Calculated properties

VGeSi (space group I4mm, no. 107), on the lattice of WGeSi by GGA-PBEsol → N(E) within ~0.2 eV of E$_{F}$ 0.446 states/eV per atom, ⟨v$_{F}$⟩ 4.752 10⁵ m/s
Ti$_{3}$Ni (space group R-3m, no. 166), on the lattice of NiAl3 by GGA-PBEsol → N(E) within ~0.2 eV of E$_{F}$ 1.208 states/eV per atom, ⟨v$_{F}$⟩ 2.504 10⁵ m/s, direction-averaged Drude plasma frequency 4.159 eV, intraband plasma frequency ω$_{p}$ (E ∥ ab) 4.697 eV, c-axis unscreened plasma energy 2.784 eV, ⟨ρλ⟩ (orientational average) 8.244 10⁻¹⁶ Ω m²
PbSn$_{2}$Si (space group Pmm2, no. 25), -0.75% biaxial strain in the (001) plane by PBEsol+D3(BJ) (remark: doubtful) → N(E) within ~0.2 eV of E$_{F}$ 0.134 states/eV per atom
PtTe2 (space group P-3m1), at 1.5 GPa by PBE+D3(BJ) → N(E) within ~0.2 eV of E$_{F}$ 0.416 states/eV per atom, direction-averaged Drude plasma frequency 5.170 eV, intraband plasma frequency ω$_{p}$ (E ∥ ab) 5.429 eV, c-axis unscreened plasma energy 4.606 eV, ⟨ρλ⟩ (orientational average) 14.85 10⁻¹⁶ Ω m², basal-plane ρλ 13.79 10⁻¹⁶ Ω m²; vs observed: PtTe2 (P-3m1): plasma energy 3.43 eV (in the basal plane, at 10 K, from infrared reflectivity, on a single crystal); PtTe2 (P-3m1) at ambient pressure: plasma energy 3.43 eV (in the basal plane, 10 K, Drude-Lorentz fit to infrared conductivity)